formula, symmetry, case, theory, remark, result, experiment
Cu3Au-type PaIr3, -, (110) surface plane, r2SCAN meta-GGA, -, workfunction 4.0 eV, -
BaTa2O6, No. 123, -, r2SCAN meta-GGA, -, calculated VBM–CBM gap 2.7 eV, BaTa2O6 (orthorhombic): band gap = 4.1 eV
ScTiRu2, Fm-3m, (331) surface, r²SCAN+rVV10, -, specific surface energy 2.8 J m-2, -
Zn(OH)2, No. 36, -, r²SCAN+rVV10, -, volume per atom 8 Å^3/atom, "Zn(OH)2 (P212121): volume = 10.65 Å³/atom (5 K, diffraction)"
LaGd2Al4, No. 71, -, r2SCAN meta-GGA, -, net magnetization 2.3 μB/atom, -
La4Gd2O9, No. 12, -, r2SCAN meta-GGA, -, D_calc 6.95 g cm⁻³; energy relative to the most stable decomposition products 13 meV per atom; E_coh 6.97 eV atom⁻¹, -
10^20.54 cm⁻³ Ta-doped WSe2 from growth at 1100 °C and anion share 0.6, -, -, VASP (PBEsol with hybrid band edges), an upper limit, log10 of the compensating charge density in e/cm³ 12, -
CaLa2Pt2, No. 65, (111) surface plane, r²SCAN+rVV10, -, workfunction 2.7 eV, -